r²SCAN+U run on Tutton salt Rb2Mn(SO4)2·6H2O finished: volume = 11.2 Å³ per atom [observed: volume 11.34 Å³/atom (293 K, diffraction)]
DFT (r2SCAN) run on Nb4Pt in #12 finished: volume = 17.2 Å³ per atom
DFT (r2SCAN) run on Bi2CmTiNbO9 in #4 finished: volume = 13.3 Å³ per atom
DFT (r2SCAN) run on Na2PtF6 in P321 finished: volume = 14.2 Å³ per atom
DFT (r2SCAN) run on Mg3Ir2P2 in #63 finished: volume = 16.3 Å³ per atom
DFT (r2SCAN) run on La3Co13B2 in P6/mmm finished: volume = 13.5 Å³ per atom
r²SCAN+rVV10 run on K2TlRhBr6 in R-3 finished: volume = 31.9 Å³ per atom
DFT (r2SCAN) run on YCoIrGe2 in I-4m2 finished: volume = 16.7 Å³ per atom
DFT (r2SCAN) run on MgCo4In in #216 finished: volume = 13.7 Å³ per atom
DFT (r2SCAN) run on Ti3C2P in #194 finished: volume = 11.8 Å³ per atom
DFT (r2SCAN) run on Cu3SeS in #40 finished: volume = 20.5 Å³ per atom
DFT (r2SCAN) run on TiVCo2 in #123 finished: volume = 12.7 Å³ per atom
DFT (r2SCAN) run on LaRuGe3 in #107 finished: volume = 19.9 Å³ per atom
DFT (r2SCAN) run on La3Ag8Zn3 in #12 finished: volume = 21.2 Å³ per atom
DFT (r2SCAN) run on aluminium sulphide in #9 finished: volume = 21.9 Å³ per atom
DFT (r2SCAN) run on RbInH4 in #88 finished: volume = 18.6 Å³ per atom
r²SCAN+rVV10 run on C3H10CdCl3N in #62 finished: volume = 11.5 Å³ per atom
r²SCAN+rVV10 run on K2PbSnSb2 in #156 finished: volume = 32.6 Å³ per atom
r²SCAN+rVV10 run on BaBiSe3 in #19 finished: volume = 30.3 Å³ per atom [observed: volume 30.14 Å³/atom (diffraction)]
DFT (r2SCAN) run on YMg3Co8 in #160 finished: volume = 13.9 Å³ per atom
r²SCAN+U run on Ac5Np2O12 in P1 finished: volume = 18.4 Å³ per atom
DFT (r2SCAN) run on Sc3Hf4NbN8 in R-3m finished: volume = 11.4 Å³ per atom
DFT (r2SCAN) run on VZn2Al in #123 finished: volume = 13.9 Å³ per atom
DFT (r2SCAN) run on KIrO3 in #201 finished: volume = 14.1 Å³ per atom